Simulation summary

We ran PBE+D3(BJ) on V2W2S5Te3 (Cm) (ε_biax = -2.4% in the (100) plane) and found that its mean atomic volume is 19 Å^3/atom.

We ran DFT (PBE) on 8H-ZnS (P6_3mc) (+1% [0001] uniaxial strain) and found that its calculated bandgap energy is 2.0 eV. Experimentally, unstrained ZnS (8H, P63mc) has a band gap of 3.83 eV.

We ran GFN1-xTB (tight binding) on Si5GeN8 (Pm) (+2% biaxial strain in the (001) plane) and found that its effective mass of electrons is 0.98 m_e.

We ran DFT (PBEsol) on B2AlN3 (Cm) and found that its mean atomic volume is 7 Å^3/atom.

We ran DFT (r2SCAN) on HfSiO4 (I-4m2) (remark: doubtful: it includes the strain energy of another functional's geometry) and found that its formation energy from the elements is -3.1 eV/atom. When HfSiO4 (I41/amd) is measured, the formation enthalpy is -2050 kJ/mol (powder, 298 K, drop solution calorimetry).

When TaSi3C3Sn (R3m) is calculated with rev-vdW-DF2, the formation energy from the elements is 0.1 eV/atom.

When an ultrathin sheet of GeGaSbSe4 is calculated with DFT (PBEsol), the E_vac − E_CBM is 4.8 eV.

We ran DFT (PBEsol) on Ca2BiNbO6 (Amm2) (on the lattice of Sr2BiNbO6) and found that its elastic Debye temperature θ_D is 239.8 K.

We ran DFT (r2SCAN) on ZrPbSr2O6 (Fm-3m) (at p = 2.5 GPa) and found that its effective mass of electrons is 0.38 m_e.

We ran PET-MAD-S 1.6 (machine-learned potential) on WZrSi4 (F222) and found that its mean atomic volume is 15 Å^3/atom.

We ran DFT (PBEsol) on defect chalcopyrite Ga2HgS4 and found that its static k value is 12.

When GeHfO3 (Pm-3m) is calculated with DFT (PBEsol), the mass density is 7.393 g/cm3, the mean NN distance is 2.201 Å, the lattice parameter along the a axis is 4.065 Å and the average Hf-site bond length (6 nearest neighbors) is 2.033 Å.

When CuScS2 (P3m1) (at p = 1.5 GPa) is calculated with DFT (LDA), the calculated smallest direct gap is 1.448 eV. When CuScS2 (P3m1) at ambient pressure is measured, the smallest direct gap is 2.3 eV (optical absorption).

When cubic LaAlO3 (Pm-3m) (+2.25% shear strain between [110] and [001]) is calculated with DFT (PBE), the strain-induced change in total energy is 2.643 meV atom⁻¹ and the shearing stress is 3.379 GPa.

When Pd (Fm-3m) is calculated with DFT (PBE), the C44 is 68.31 GPa, the ν_H is 0.375, the polycrystalline longitudinal sound velocity is 4.516 km s⁻¹, the v_t (polycrystal) is 2.022 km s⁻¹ and the elastic Debye temperature θ_D is 272.6 K. When it is measured, the C44 is 70.8 GPa (fcc, single crystal), the Poisson's ratio is 0.39 (296 K, annealed), the longitudinal speed of sound is 4540 m/s (fcc, 293 K), the transverse speed of sound is 1900 m/s (fcc) and the Debye temperature is 275 K (fcc, calorimetric, approximate).

We ran DFT (PBEsol) on Al5GaN3P3 (Cm) (ε_biax = -1% in the (001) plane) and found that its lattice parameter along the a axis is 12.42 Å, its lattice parameter b is 3.443 Å, its lattice parameter c is 8.593 Å, its mass density is 3.212 g/cm3, its mean NN distance is 2.051 Å and its shortest P–X distance (X in the first shell) is 2.229 Å.

We ran vdW-DF-C09 on ZnCd2MgTe4 (Cm) and found that its effective mass of electrons is 0.09 m_e.

We ran DFT (PBE) on AlFeLa2O6 (C2/m) and found that its formation energy from the elements is -2.8 eV/atom.

When SnSi5C6 (C2) (at 20 GPa) is calculated with HSE06@PBE, the calculated smallest direct gap is 2.350 eV.

When ZrHf2S6 (P-3m1) (+1.5% [1-100] uniaxial strain) is calculated with HSE06@PBE, the calculated smallest direct gap is 2.493 eV.

We ran DFT (LDA) on AlAuMn2 (Pmmm) (ε_biax = +0.75% in the (001) plane) and found that its magnetic moment is 1.4 μB per atom.

When AlZnScO4 (R3m) ((0001) biaxial strain, ε_∥ = +2%, ε_⊥ = 0) is calculated with MACE-MPA-0 (machine-learned potential), the strain-induced change in total energy is 10.33 meV atom⁻¹ and the mean in-plane stress σ_∥ (positive = tensile) is 7.036 GPa.

When Ga3TiO6 (R3) is calculated with MACE-MPA-0 (machine-learned potential), the formation energy from the elements is -2.2 eV/atom.

We ran hybrid DFT (HSE06) on an ultrathin sheet of ReVS4 (biaxially strained in plane by +1%) and found that its calculated smallest direct gap is 1.781 eV.